First-principles data

crystal & space group & method & volume [A^3/atom] & experiment \\
\hline
FeCo2Ni2Pd3 & Pm & MACE-MPA-0 (machine-learned potential) & 13 & - \\
orthorhombic PtNiSi$_{2}$ & Pmc2$_{1}$ & PET-MAD-S 1.6 (machine-learned potential) & 13 & - \\
monoclinic ordered Ge$_{0.25}$Si$_{0.75}$O$_{2}$ & P2/m & GGA-PBE & 8 & - \\
orthorhombic Ba$_{4}$SnPbO$_{8}$ & Cmmm & DFT-LDA & 17 & - \\
orthorhombic Hf$_{2}$ZrW$_{2}$N$_{5}$ & Imm2 & PET-OMat-S (machine-learned potential) & 11 & - \\
monoclinic Ba$_{3}$Pb$_{7}$Ge$_{2}$ & C2/m & PET-OMAD-S (machine-learned potential) & 31 & - \\
zinc-blende MgTe & - & SevenNet-l3i5 (machine-learned potential) & 35 & MgTe (P63mc): volume 32.42 Å³/atom (diffraction) \\
InLiO & P4/mmm & GGA-PBE & 14 & - \\
HfTiTaN3 & P3m1 & PET-OMAD-S (machine-learned potential) & 10 & - \\
beta-PbO & Pbcm & MACE-MPA-0+D3(BJ) (machine-learned potential) & 19 & volume 19.08 Å³/atom (diffraction) \\
MoAlB MAB phase & Cmcm & PET-OMat-S (machine-learned potential) & 12 & volume 11.61 Å³/atom (diffraction) \\
tetragonal Zn$_{8}$La$_{4}$C$_{4}$AsP$_{3}$ & I4mm & MACE-MPA-0 (machine-learned potential) & 18 & - \\